monoclinic HfN$_2$Ta$_2$Ti (Pm, no. 6)
functional: GGA-PBEsol
remark: without LO-TO splitting
highest zone-center phonon frequency: 616 cm⁻¹

monoclinic Ge$_2$InO$_7$Sc (C2, no. 5)
functional: r²SCAN
density: 4.949 g/cm³
mean distance to the nearest neighbour: 1.810 Å
lattice constant a: 6.658 Å
lattice constant b: 8.752 Å
lattice constant c: 4.924 Å
β of the conventional cell: 102.8 °

CuAlS2 (P-4m2), at 3 GPa
functional: HSE
computed band gap: 2.96 eV
lab value: CuAlS2 (chalcopyrite, I-42d) at ambient pressure: band gap = 3.49 eV (direct)

MgSnO3 (Imma)
functional: r²SCAN
mean electronic relative permittivity: 3.771
long-wavelength refractive index (mean over directions): 1.942

Ti2CoAl3 (R-3m), on the lattice of Ti2AgAl3
functional: HSE
computed band gap: 0.00 eV

trigonal Ga$_5$N$_6$Sc (P3m1, no. 156)
functional: TPSS
mean electron effective mass: 0.19 electron masses

cubic AsMo$_6$Si (Pm$\bar{3}$, no. 200)
functional: r²SCAN
density: 9.527 g/cm³
mean distance to the nearest neighbour: 2.512 Å
lattice constant a: 4.909 Å
mean distance from the Mo site to its 14 nearest neighbours: 2.853 Å

orthorhombic ordered BaSe$_{0.25}$Te$_{0.75}$ (Pmmm, no. 47)
functional: r²SCAN
volume: 42.2 Å³ per atom

orthorhombic AuIn$_2$LaSi (Imm2, no. 44)
functional: r²SCAN
density: 8.474 g/cm³
mean distance to the nearest neighbour: 2.767 Å
lattice constant a: 4.522 Å
lattice constant b: 4.657 Å
lattice constant c: 11.05 Å
mean distance from the Au site to its 10 nearest neighbours: 3.083 Å

monoclinic AlNbO$_4$ (aluminium niobate) (P2/c, no. 13)
functional: r2SCAN+D3(BJ)-ATM
remark: doubtful
hole mass (harmonic mean over directions): 1.994 m_e

cubic CaCdNaP (F$\bar{4}$3m, no. 216)
functional: HSE
formation energy: -0.38 eV per atom

SrTaNO2 (I4cm)
functional: GGA-PBEsol
remark: doubtful
static dielectric constant: 47.4
lab value: SrTaNO2 (alloy, I4/mcm): static permittivity = 80 (film, capacitance)